compound & symmetry & case & measured & method & remark & result \\
\hline
BiNaCl4 & - & 2D sheet & - & PBEsol & - & electron effective mass m* 0.59 m₀ \\
Pd20V3B6 & Fm-3m, cubic & - & - & PBE & - & ΔE_f -0.21 eV/atom \\
Ti2ZrPb3O9 & Pmm2, orthorhombic & under biaxial strain of +3% in the (100) plane & - & HSE06 & - & theoretical direct gap E_g,dir 3.570 eV \\
SnBr2 & - & 2D sheet & - & HSE06 & - & theoretical band-gap energy 2.96 eV \\
MoSi2-type CuHf2 & I4/mmm, tetragonal & under biaxial strain of -1.6% in the (001) plane & - & LDA+SOC & - & electronic DOS in a window of about ±0.2 eV centered on the Fermi energy 0.513 states/eV per atom; Fermi velocity averaged over the Fermi surface 4.036 10⁵ m/s \\
Al3CuPr & I4mm, tetragonal & [110]–[001] shear strain: +1.5% & - & PBEsol & - & magnetization M 0.43 μB/atom \\
Sn2CaBaO6 & P4mm, tetragonal & - & - & rigid-ion Morse (force field) & - & elastic stiffness coefficient c11 269.6 GPa; elastic stiffness coefficient c12 87.32 GPa; elastic stiffness coefficient c13 75.41 GPa; elastic stiffness coefficient c33 262.3 GPa; elastic stiffness coefficient c44 66.51 GPa \\
ScSe & P63mc, hexagonal & - & - & PBE+D3(BJ) & - & ΔE_f -1.17 eV/atom \\
WSe3 & P4/nmm & - & - & r2SCAN+rVV10 & doubtful & electronic DOS in a window of about ±0.2 eV centered on the Fermi energy 0.289 states/eV per atom \\
ordered Sn0.125Si0.375Ge0.5 & Amm2, orthorhombic & under biaxial strain of -2% in the (001) plane & - & GFN1-xTB (tight binding) & - & ΔE vs. the undeformed cell 6.245 meV per atom; avg. in-plane stress (+ = tension) -2.123 GPa \\
wurtzite CuI & P63mc & +1.6% uniaxial strain along [0001], other dimensions held & unstrained CuI (sphalerite, F-43m): band gap 2.95 eV (298 K, direct) & LDA & - & theoretical band-gap energy 1.59 eV \\
Ta3Ga & Pm-3n & - & - & RPBE & - & electronic DOS in a window of about ±0.2 eV centered on the Fermi energy 1.410 states/eV per atom \\
Yb3SnO & Pm-3m & - & - & PBE & - & ΔE_f -1.54 eV/atom \\
Rh4FeCrGe2 & R-3m, rhombohedral & - & - & PBE & - & electronic DOS in a window of about ±0.2 eV centered on the Fermi energy 0.869 states/eV per atom; spin polarisation in the vicinity of the Fermi level -18.24 %; maximum local spin moment 3.065 Bohr magnetons \\
ordered Ga0.8Al0.2N & I-4m2, tetragonal & under biaxial strain of +1.5% in the (100) plane & - & GFN1-xTB (tight binding) & - & V/N 13.1 Å3/atom \\
ZrPtS2Se2 & - & sheet & - & r2SCAN & doubtful & E_vac − E_VBM 6.15 eV \\
ordered Mg0.25Zn0.75S & P3m1, trigonal & -1.2% [0001] uniaxial strain & Mg0.25Zn0.75S (alloy, P63mc): band gap 3.95 eV (film, 300 K, optical transmission) & HSE06@PBE & - & theoretical direct gap E_g,dir 3.609 eV \\
MgCu2-type Al2Sr & - & - & - & PBEsol & - & electronic DOS in a window of about ±0.2 eV centered on the Fermi energy 0.488 states/eV per atom; polycrystalline shear modulus in the Voigt-Reuss-Hill approximation 39.84 GPa; Young's modulus (Voigt–Reuss–Hill average) 95.08 GPa; elastic stiffness coefficient c11 101.5 GPa; elastic stiffness coefficient c12 26.77 GPa; elastic stiffness coefficient c44 41.59 GPa \\
WTa2CN2 & Amm2, orthorhombic & under biaxial strain of +1.6% in the (100) plane & - & PBEsol & - & theoretical band-gap energy 0.00 eV \\
MnFeCo2Ni4 & Pmm2 & - & - & PET-OMat-S (machine-learned potential) & - & V/N 11.1 Å3/atom \\
ordered PtGe0.25Si0.75 & R3, rhombohedral & constrained to the Co4GeSi3 lattice & - & PBEsol & - & frequency of the lowest Γ-point optical mode (negative values denote imaginary frequencies) 78.03 cm^-1 \\
TiSiC2 & P3m1 & - & - & PBEsol & - & ΔE_f -0.09 eV/atom \\
LiScTe2 & R-3m & - & - & PET-OMat-S (machine-learned potential) & - & V/N 26.2 Å3/atom \\
WMo & R3 & -0.5% uniaxial strain along [1-100] & - & EAM (force field) & - & V/N 16.5 Å3/atom \\